DFT results

Within r2SCAN meta-GGA, SnBaO3 (space group R-3) is found to have a cell volume per atom of 16.2 Å³ per atom. When SnBaO3 (Pm-3m) is measured, the volume is 13.87 Å³/atom (diffraction).
Re10Ta5TiN24 (space group P-1) was studied in r2SCAN meta-GGA, where its total magnetic moment per atom equals 0.00 μB per atom.
Zr3YN4 (space group Pm-3m) was studied in r2SCAN meta-GGA, where its formation energy from the elements equals -1.91 eV/atom.
HfHg (space group P21/m) was studied in r2SCAN meta-GGA, where its crystallographic density D_x equals 14.13 g/cm³, its atomization energy per atom equals 3.50 eV/atom and its density of states at the Fermi level equals 0.639 per eV per atom.
GaDyO3 (space group P6_3cm) was studied in r2SCAN meta-GGA, where its modulus of elasticity in shear equals 81 GPa and its Young modulus equals 210 GPa.
Within r2SCAN meta-GGA, a neutral gallium monovacancy (V(Ga)) in GaTi2N (space group P6_3/mmc) is found to have a total magnetic moment change ΔM upon vacancy formation of 0.88 μB.
MoAlB MAB phase (space group Cmcm) was studied in r2SCAN meta-GGA, where its bulk modulus B_0 equals 226 GPa. As measured, it has a bulk modulus of 232.9 GPa (layered orthorhombic MoAlB, ceramic, 300 K, resonant ultrasound spectroscopy).
K2TiSi3O9 (space group P63/m) was studied in HSE06 hybrid DFT, where its cell volume per atom equals 13.3 Å³ per atom. Measurements on K2TiSi3O9 (P63/m) find a volume of 13.14 Å³/atom (diffraction).
Within r2SCAN meta-GGA, Al2BeSiN4 (space group Pc) is found to have a bulk modulus B_0 of 221 GPa.
alpha-quartz GeO2 (space group P3121) was studied in HSEsol, where its formation energy from the elements equals -1.74 eV/atom. Experiment gives GeO2 (P3121) a formation enthalpy of -1.904 eV/atom (hexagonal, 298 K).
ReMnCs2N4 (space group Cmc2_1) was studied in r2SCAN meta-GGA, where its total magnetic moment per atom equals 0.00 μB per atom.
The (10-17) surface of YBO3 (space group R-3c) was studied in r2SCAN meta-GGA (remark: perhaps lowered by a distortion), where its surface energy γ equals 1.03 J/m2.
CaAsOF5 (space group P1) was studied in r2SCAN meta-GGA, where its formation energy from the elements equals -2.77 eV/atom.
TaScMg2O6 (space group R3) (ion: Cu, by: interstitial, directions: 1) was studied in HSE06 (on a learned potential's structures, which DFT didn't relax again where its forces were small, with any size correction from that potential's own relaxations, and in HSE06's lattice), where its HSE06 migration barrier of interstitial Cu along the lowest-energy path equals 0.71 eV.
W6K2Se3S3 (space group P-3) was studied in r²SCAN+rVV10, where its weighted surface energy γ̄ (Wulff shape) equals 0.42 J/m2, its proportion of the equilibrium particle surface occupied by the dominant facet type equals 84 %, its flatness of the Wulff construction equals 1, its degree of elongation of the equilibrium particle shape equals 4.28, its particle sphericity from the Wulff construction equals 0.74 and its ΔE_f (5 nm particle) equals -0.559 eV/atom.
Within r2SCAN meta-GGA, V3Mn2Pb3O12F (space group P6_3/m) is found to have a cell volume per atom of 13.9 Å³ per atom.